Computed values

When Al1 Mo2 Na1 O8 (No. 164) is calculated with r2SCAN, the calculated energy band gap is 4.27 eV. In experiments on Al1 Mo2 Na1 O8 (monoclinic, C2/c), the optical gap is 4.5 eV (ceramic, diffuse reflectance).

When B2 MnPd (Pm-3m) is calculated with LDA (remark: not the ground state), the calculated energy band gap is 0.00 eV. When MnPd (P4/mmm) is measured, the band gap is 0 eV (metallic, no gap).

When Ge4 Si3 (No. 166) is calculated with LDA, the calculated energy band gap is 0.53 eV.

When β-Li3Sb is calculated with evGW@r2SCAN, the calculated energy band gap is 1.48 eV. In the lab, it shows a band gap of 1.25 eV (β).

We ran optPBE-vdW on TaMnIrAl (F-43m) (+1.5% uniaxial strain along [111]) (remark: doubtful: the gap is so narrow that the bands may be crossed or inverted) and found that its calculated energy band gap is 0.05 eV.

When chalcopyrite CuAlS2 (I-42d) (+3% uniaxial strain along [001], other dimensions held) is calculated with mBEEF, the calculated energy band gap is 2.34 eV. Experiment gives unstrained CuAlS2 (chalcopyrite, I-42d) a band gap of 3.5 eV (direct).

When Cd5 S4 Se2 Zn1 (No. 8) is calculated with GW (G0W0@r2SCAN), the calculated energy band gap is 2.02 eV.

When MoN (P63/mmc) is calculated with r2SCAN, the calculated energy band gap is 0.00 eV. As measured, MoN (P63mc) has a band gap of 0 eV (a metal, no gap).

When In4 P3 Sb1 (No. 25) is calculated with rVV10, the calculated energy band gap is 0.00 eV.

We ran M08-SO on Hf2 Se8 Sn1 Zr1 (No. 156) (sheared by +1.2% between the [11-20] and [0001] axes) and found that its calculated energy band gap is 2.92 eV.

We ran r2SCAN+rVV10 on Mg2 Nb2 Se7 (No. 12) and found that its calculated energy band gap is 0.30 eV.

When Nb1 S6 V2 (No. 148) is calculated with HSE06, the calculated energy band gap is 0.00 eV.

When Mo1 P1 V1 (No. 189) is calculated with vdW-DF, the calculated energy band gap is 0.00 eV.

We ran PBEsol+DMFT on NaVNiAs2 (I-4m2) and found that its calculated energy band gap is 0.00 eV.

When Cd1 Se3 Zn2 (No. 9) is calculated with GW (G0W0@PBEsol), the calculated energy band gap is 1.71 eV.

We ran PBEsol+DMFT on Cu1 Rh1 Sn1 Ti1 (No. 216) and found that its calculated energy band gap is 0.00 eV.